PBEsol predicts that RuMn₃O₈ in Pm (ε_[100] = +0.8%, uniaxial) (remark: not the ground state; doubtful) has a calculated energy band gap of 0.0 eV.
HSE06 gives ordered In₀.₇₅Ga₀.₂₅N in R3m a calculated energy band gap of 0.8 eV.
r2SCAN predicts that an atomically thin sheet of HfMoS₄ (remark: doubtful: so small a gap may close between the k-points) has a calculated energy band gap of 0.0 eV.
vdW-DF-cx predicts that InGa2Al2P5 in Imm2 (-3.6% biaxial strain in the (010) plane, other dimensions held) has a calculated energy band gap of 1.1 eV.
HSE06@PBE gives Ge8SSe3Te4 in Pm (+2.4% uniaxial strain along [010], other dimensions held) a calculated energy band gap of 0.9 eV.
HSEsol predicts that Li₃SrAlTe₄ in P4̄3m (+1% biaxial strain parallel to (001)) has a calculated energy band gap of 2.1 eV.
GFN1-xTB (tight binding) gives ordered Ge₀.₃₇₅Si₀.₆₂₅ in Cmm2 a calculated energy band gap of 0.2 eV.
optB88-vdW predicts that Au₃Na₅O₄ in I4/mmm (remark: doubtful: the gap is so narrow that the bands may be crossed or inverted) has a calculated energy band gap of 0.1 eV.
Measurements on unstrained V3Sb2 (R-3m) find a band gap of 0 eV (a metal, no gap). PBE gives V3Sb2 in R-3m (-2% biaxial strain in the (0001) plane) a calculated energy band gap of 0.0 eV.
PBEsol0 predicts that In₅GaAs₆ in P4̄m2 (at p = 1.5 GPa) has a calculated energy band gap of 1.2 eV.
In the lab, unstrained RuAl2 (Fddd) shows a band gap of 0.3 eV (polycrystal, 95% dense, Arrhenius fit of resistivity above 500 K). r2SCAN gives C54 RuAl₂ ([100] axis strained by +2%, remaining dimensions unchanged) a calculated energy band gap of 0.2 eV.
When MgZn2O3 (alloy, P63mc) is measured, the band gap is 3.99 eV (film, optical transmission). r2SCAN gives MgZn₂O₃ in P3̄m1 a calculated energy band gap of 2.4 eV.
Experimentally, unstrained ZnGeN2 (Pna21) has a band gap of 3.3 eV (approximate value). HSE06@PBE gives orthorhombic ZnGeN2 in Pna21 (+1.5% shear strain between [001] and [010]) a calculated energy band gap of 3.3 eV.
PBEsol gives Ta₂HfNbCo₆Ga₂ in P3m1 a calculated energy band gap of 0.0 eV.
HSE06@PBE predicts that ordered GaSe₀.₈₇₅S₀.₁₂₅ in Cm ([100], [010] shear strain component = +1.5%) has a calculated energy band gap of 1.6 eV.
GFN1-xTB (tight binding) predicts that MoNbSe₄ in P6̄m2 has a calculated energy band gap of 0.0 eV.